According to the study of doping limits (r2SCAN, against HSE06's band edges), CsTmSiS4 [P212121] has an n-type Fermi-level pinning position below the conduction band edge of 0.86 eV and a p-type Fermi-level pinning energy above the valence-band maximum of 0.05 eV.
According to the study of adsorption in HSE06 (starting from r2SCAN's structures), a (20-21)-oriented surface of Ta<sub>2</sub>AuAl<sub>3</sub> [P6<sub>3</sub>/mmc] has an E<sub>ads</sub> of COOH (HSE06) of -2.29 eV, a HSE06 adsorption energy difference (COOH minus HCOO) of 1.161 eV and an E<sub>ads</sub> of HCOO (HSE06) of -3.45 eV.
At the r²SCAN level, Be<sub>8</sub>CoAl<sub>8</sub>Si<sub>7</sub>N<sub>24</sub> [P1] shows a highest magnetic moment on any atom of 2.81 μB, a J<sub>s</sub> of 0.00 T and an energy gain of the FM state over the most stable alternative spin configuration of -3 meV per magnetic atom.
At the r²SCAN level, interstitial Be in γ-Nb4N3 [I4/mmm] shows a V(host + one Be atom) − V(host) of 6.7 Å3 and a change in the cell's net magnetic moment due to a single beryllium interstitial of 0.00 μB.
At the a fit to the RPA's screening (on r2SCAN's bands) level, SbAs3Se6 [P21/m] shows an inverse screening length μ of 1.19 Å⁻¹.
According to HSE, ZnGeSbAs [Cc] has a calculated band-gap energy of 0.77 eV.
At the HSE06 with spin-orbit coupling level, AuGaS2 [P3m1] shows a HSE06 direct–fundamental gap difference including SOC of 0.44 eV and an E<sub>g</sub>(HSE06) − E<sub>g</sub>(HSE06+SOC) of 0.10 eV.
At the r2SCAN+rVV10 level, Nd<sub>5</sub>As<sub>2</sub>O<sub>10</sub>Cl [C2/m] shows a density of 6.23 g cm⁻³ and an energy relative to competing phases of -20 meV/atom.
At the G0W0 with spin-orbit coupling level, Zn2SnGeP4 [I-4] shows a calculated band-gap energy of 1.93 eV.
According to r²SCAN, Cs2RbYCl6 [Fm-3m] has a cell volume per atom of 37.3 Å³ per atom.
At the r²SCAN level, Zr<sub>2</sub>RuAl<sub>3</sub> [P6<sub>3</sub>/mmc] shows a B<sub>0</sub> of 145 GPa.
According to the study of adsorption in HSE06+D4 (starting from r2SCAN's structures), the (20-21) surface of CaNi6Ge4 [P-6m2] has a ΔE_H* (HSE06+D4) of -0.90 eV, an adsorption energy E<sub>ads</sub> of CO calculated using HSE06 with the D4 dispersion correction of -2.16 eV and a HSE06-D4 adsorption energy of H relative to that of CO of 1.27 eV.
At the r2SCAN+rVV10 level, Sc<sub>7</sub>Ni<sub>2</sub>Te<sub>2</sub> [Imm2] shows a cell volume per atom of 21.3 Å³ per atom.
At the r²SCAN level, Ba<sub>6</sub>Au<sub>3</sub>Sb [Amm2] shows a modulus of rigidity (G) of 9 GPa and a Young's modulus of 24 GPa.
According to r2SCAN+D4, beta-gallium selenide has a density of 5.00 g cm⁻³ and an energy relative to competing phases of -92 meV/atom. As measured, it has a density of 5.03 g/cm³ (hexagonal).
According to PBE0, monoclinic zirconia has a cell volume per atom of 11.7 Å³ per atom. In the lab, it shows a volume of 11.72 Å³/atom (diffraction).
At the r²SCAN level, the (100) surface of CaPd5As2 [Immm] shows a surface formation energy of 1.04 J/m^2.
According to r²SCAN, Ni<sub>2</sub>Rh<sub>13</sub> [P-1] has a modulus of rigidity (G) of 68 GPa and a Young's modulus of 183 GPa.
According to GGA-PBEsol, a (014)-oriented surface of Ti<sub>4</sub>Ge<sub>3</sub>Si [P2<sub>1</sub>/m] has a surface formation energy of 1.41 J/m^2.
According to the study of a defect (r2SCAN, along one configuration coordinate), a substitutional Cr impurity at the Sc site in wolframite-type scandium tantalate has a defect luminescence FWHM at 300 K of 0.64 eV and a HR factor of the defect of 10.7.
At the r2SCAN+U with 3 eV on V level, pauflerite (vanadyl sulfate) (u: V 3) shows an OH adsorption free energy of 1.08 eV.
According to the study of a defect (r2SCAN, against HSE06's band edges), a substitutional Co impurity at the Si site in MgBeSi<sub>2</sub>P<sub>4</sub> [I-4] has an E<sub>f</sub>(defect) at E<sub>F</sub> = (E<sub>V</sub> + E<sub>C</sub>)/2 for the most favorable chemical potentials of 2.14 eV and an E<sub>form</sub> (lowest-energy defect site, midgap E<sub>F</sub>, growth conditions favouring the defect) of 2.14 eV.
According to r²SCAN, Sr<sub>2</sub>Ni<sub>9</sub>Sn [Cmmm] has an E<sub>f</sub> of -0.04 eV atom⁻¹.
According to r2SCAN with spin-orbit coupling, Mg<sub>3</sub>ZnTe<sub>4</sub> [P-43m] has a spin-orbit split-off energy Δ<sub>SO</sub> (r2SCAN) of 0.835 eV, a VBM spin splitting (r2SCAN) of 0.000 meV, a spin splitting at the bottom of the conduction band with the r2SCAN meta-GGA of 0.000 meV, a linear spin-splitting coefficient at the conduction band minimum (r2SCAN) of 0.00 eV Å and a relative weight of the Rashba component in the r2SCAN conduction-band-edge spin texture of 0.00 %.
At the r2SCAN+rVV10 level, antifluorite Rb2Se [Fm-3m] shows an E<sub>f</sub> of -1.26 eV atom⁻¹.
At the optB86b-vdW level, Sb<sub>2</sub>TeSe<sub>2</sub> [R3m] shows a calculated band-gap energy of 0.35 eV.
According to r²SCAN, interstitial C in NiSi<sub>64</sub> [R-3m] (remark: with the framework broken) has a single-atom carbon binding energy in the host of -2.80 eV.
At the r²SCAN level, CaFe2O4-type NaV<sub>2</sub>O<sub>4</sub> (species: O2) shows an energy cost of O<sub>2</sub> loss of 6.92 eV per molecule and a first-stage gravimetric O<sub>2</sub> release capacity of 4.2 %.
According to r²SCAN, interstitial Ag in Sr<sub>3</sub>W<sub>2</sub>O<sub>9</sub> [C2/c] has a V(host + one Ag atom) − V(host) of 59.8 Å3 and a change in the cell's net magnetic moment due to a single silver interstitial of 0.00 μB.
According to HSE, Hg<sub>2</sub>Cd<sub>2</sub>ZnTe<sub>5</sub> [I-4m2] has a calculated direct band gap of 0.81 eV, a calculated SOC-corrected band gap of 0.52 eV, a density of 6.48 g cm⁻³ and an energy relative to competing phases of 9 meV/atom.
At the r2SCAN+rVV10 level, the (210) surface of Cd2Ge2AsP3 [C2] shows a surface formation energy of 0.85 J/m^2.
According to r²SCAN, ScRuIn [P-62m] has a cell volume per atom of 18.6 Å³ per atom.